[HSE06@PBE] B6Ba2CdO12 (R-3, #148): calculated energy gap = 6.00 eV; vs measured: band gap = 4.59 eV (powder, UV-vis-NIR diffuse reflectance)
[PBE+rVV10L] manganese selenide (MnSe) (P63/mmc, #194) (remark: not the ground state): spin polarization P close to the Fermi level = 8.73 %, maximum spin magnetic moment on a single atom = 3.873 μ_B
[DFT-PBE] GeMg2O6Zr (R3, #146): calculated density = 4.702 g cm⁻³, mean nearest-neighbour distance = 1.979 angstrom, unit cell dimension a = 5.200 angstrom, c-axis length = 13.95 angstrom, mean distance between the zirconium site and the 6 closest atoms = 2.118 angstrom
[DFT-PBE] Mg4N4Zr (P-43m, #215), (001) in-plane biaxial strain of +1.5%: hole eff. mass (directional harmonic avg.) = 1.253 mₑ, strain energy per atom = 4.538 meV/atom, avg. in-plane stress (+ = tension) = 3.652 GPa